Calculated properties

Compound  Symmetry  Case  Method  Remark  Maximum zone-center phonon frequency (no LO-TO splitting) [1/cm]  expt.
high-pressure clinoenstatite (MgSiO3)  C2/c  at 2 GPa  DFT (r2SCAN)  without LO-TO splitting  1083  MgSiO3 (R-3) at ambient pressure: highest zone-centre phonon 802 cm⁻¹ (powder, 293 K, Raman spectroscopy)
Cu$_3$Ni$_3$Sn$_2$  #69  biaxially strained by -1.5% in the (100) plane  DFT (r2SCAN)  without LO-TO splitting  255  -